- IrCuAl$_3$ (P3m1, #156), -1.2% biaxial strain in the (10-10) plane: PET-MAD-S 1.6 (machine-learned potential) volume 15.0 A^3/atom
- Zr$_2$NbMoC$_4$ (R3m, #160): GGA-PBE volume 11.9 A^3/atom
- GaSbTe$_3$ (Cm, #8), at 1 GPa: DFT-LDA volume 28.1 A^3/atom
- WSSe (P-3m1, #164), +0.75% uniaxial strain along [11-20]: CHGNet 0.3.0+D3(BJ) (machine-learned potential) volume 18.8 A^3/atom
- HgZn$_2$S$_3$ (P6$_3$mc, #186): PBE+D3 volume 21.1 A^3/atom
- KNaH2Te2 (Pm), +1.2% uniaxial strain along [010]: PET-MAD-S 1.6 (machine-learned potential) volume 27.5 A^3/atom
- ordered Hf$_{0.5}$Ti$_{0.5}$O$_2$ (P-4m2, #115): GGA-PBEsol volume 10.3 A^3/atom
- InGaZnO$_4$ (R3m, #160), -2.4% biaxial strain in the (0001) plane: SevenNet-l3i5 (machine-learned potential) volume 11.8 A^3/atom
- B2 CoSi: GGA-PBE volume 10.8 A^3/atom
- Sc$_4$Co$_7$Ge$_6$ (Im-3m, #229): PET-OMAD-S (machine-learned potential) volume 13.6 A^3/atom
- Rh: GGA-PBEsol volume 13.5 A^3/atom [measured: volume = 13.75 Å³/atom (diffraction)]
- GaAlNAs (P3m1, #156): PET-OMAD-S (machine-learned potential) volume 16.1 A^3/atom
- HfW$_3$Mo$_2$N$_6$ (C2/m, #12), at 4 GPa: GGA-PBE volume 10.3 A^3/atom
- HfZrN2 (P-6m2): PET-OMAD-S (machine-learned potential) volume 11.5 A^3/atom
- BiVO$_4$ (P4/nbm, #125), +2.4% uniaxial strain along [100]: r2SCAN meta-GGA volume 12.7 A^3/atom [measured: unstrained BiVO4 (Pbcn): volume = 13.51 Å³/atom (diffraction)]
- Ti3Bi (P63/mmc): r2SCAN meta-GGA volume 18.5 A^3/atom
- FeNiCl$_4$ (Cmmm, #65): GGA-PBE volume 20.1 A^3/atom
- Fe2Pt3Ni3 (P-4m2): PET-OMat-S (machine-learned potential) volume 13.0 A^3/atom
- TaLi$_2$ (Cmmm, #65): GGA-PBEsol volume 17.7 A^3/atom
- CsTlAs$_2$F$_{12}$ (P-1, #2), -2.4% biaxial strain in the (001) plane: GGA-PBEsol volume 15.8 A^3/atom
- ordered W$_{0.5}$Mo$_{0.5}$STe (P-6m2, #187): rev-vdW-DF2 volume 21.3 A^3/atom
- In$_3$PAsBi (Pm, #6), -1.6% biaxial strain in the (001) plane: GGA-PBE volume 31.0 A^3/atom
- ordered Ge$_{0.5}$Si$_{2.5}$N$_4$ (R-3m, #166): MACE-MPA-0 (machine-learned potential) volume 8.7 A^3/atom
- Cr$_3$Fe$_3$Ga$_2$ (Amm2, #38): GGA-PBEsol volume 11.7 A^3/atom